Simulation summary

Within DFT-r2SCAN, AgSnF8 (C2/c) is found to have a ΔEf of -1.73 eV atom⁻¹.

rhombohedral BaTa2O3(AsO4)2 (R-3m) was studied in DFT-r2SCAN, where its theoretical density equals 5.51 g/cm³, its decomposition energy (negative if stable) equals -1 meV atom⁻¹ and its cohesion energy equals 5.87 eV atom⁻¹.

Within DFT-PBE, orthorhombic Sm2CrN3 (samarium chromium nitride) (Immm) (spin-unpolarized) is found to have a volume of 13.6 Å³/atom.

tetragonal ordered Hg0.5Cd0.5Se (P-4m2) was studied in HSE06+D3, where its theoretical lowest direct bandgap equals 0.69 eV, its theoretical density equals 7.00 g/cm³ and its decomposition energy (negative if stable) equals 4 meV atom⁻¹.

Within DFT-PBE, monoclinic FeCoB4 (iron cobalt boride) (P2_1/m) is found to have a ΔEf of -0.20 eV atom⁻¹.

Within DFT-r2SCAN, rhombohedral MgMn2Ti3O8 (magnesium manganese titanium oxide) (R-3m) is found to have a theoretical density of 4.34 g/cm³, a decomposition energy (negative if stable) of 23 meV atom⁻¹ and a cohesion energy of 6.07 eV atom⁻¹.

Within DFT-PBE, cubic Ba2FeCl6 (barium iron chloride) (Fm-3m) is found to have a net magnetization of 0.00 μB per atom.

Within DD-RSH-CAM with spin-orbit coupling, rhombohedral Ba3Se2Cl2 (R-3m) is found to have a theoretical bandgap difference (lowest direct − fundamental, DD-RSH-CAM) of 0.21 eV.

Within DFT-PBE, tetragonal Cs3TiCl4F2 (I4/mmm) is found to have a maximum magnetic moment on an individual atom of 0.63 μ_B, a magnetic polarization J of 0.00 T and a FM stabilisation energy against the most favourable competing order of -1 meV per magnetic atom.

Within DFT-HSE06, BiB2O3F3 (P1) is found to have a theoretical lowest direct bandgap of 6.26 eV, a theoretical density of 4.77 g/cm³ and a decomposition energy (negative if stable) of -2 meV atom⁻¹.

Within DFT-PBE, tetragonal intermetallic NiPd2Pt (I4/mmm) is found to have a ΔEf of 0.00 eV atom⁻¹.

Within r2SCAN+rVV10, rhombohedral TlC4N3 (R-3c) is found to have a ΔEf of 0.38 eV atom⁻¹.

orthorhombic LiMgMn2S4 (lithium magnesium manganese sulfide) (Pmn2_1) was studied in DFT-r2SCAN, where its theoretical density equals 2.65 g/cm³, its cohesion energy equals 3.88 eV atom⁻¹ and its electronic density of states at the Fermi level N(EF) equals 0.27 per eV per atom.

monoclinic SrIrF7 (strontium iridium fluoride) (C2/m) was studied in DFT-r2SCAN, where its theoretical density equals 5.21 g/cm³, its decomposition energy (negative if stable) equals 9 meV atom⁻¹ and its cohesion energy equals 4.20 eV atom⁻¹.

monoclinic Ra2CaBr6 (radium calcium bromide) (P2_1/c) was studied in r2SCAN+rVV10, where its volume equals 35.4 Å³/atom.

half-Heusler VFeSb was studied in DFT-PBE, where its ΔEf equals -0.21 eV atom⁻¹.

CoF3 (P21/c) was studied in r2SCAN+U, where its volume equals 12.3 Å³/atom. In the lab, CoF3 (R-3c) shows a volume of 12.09 Å³/atom (diffraction).

orthorhombic intermetallic MgAg2Sn (Pmma) was studied in DFT-PBE, where its volume equals 20.1 Å³/atom.

Within r2SCAN+rVV10, tetragonal ordered K0.5Na0.5AlS2 (I-4) is found to have a theoretical density of 2.18 g/cm³, a decomposition energy (negative if stable) of 43 meV atom⁻¹ and a cohesion energy of 4.16 eV atom⁻¹.

Within DFT-r2SCAN, rhombohedral MoN (molybdenum nitride) (R-3m) is found to have an incompressibility of 365 GPa. When MoN (P63mc) is measured, the bulk modulus is 345 GPa (powder, synchrotron X-ray diffraction in a diamond anvil cell).

Within r2SCAN0, BeSiF6 (Imm2) is found to have a net magnetization of 0.00 μB per atom.

tetragonal Cs3Li2In3Br12 (cesium lithium indium bromide) (P-4m2) was studied in DFT-r2SCAN, where its ΔEf equals -1.47 eV atom⁻¹.

orthorhombic YbBe2N2 (ytterbium beryllium nitride) (Fddd) was studied in DFT-PBE, where its modulus of rigidity (G) equals 88.7 GPa and its elastic modulus (E) equals 225 GPa.

Within r2SCAN+rVV10, cubic Li2MgC (lithium magnesium carbide) (Fm-3m) is found to have a modulus of rigidity (G) of 20 GPa and an elastic modulus (E) of 55 GPa.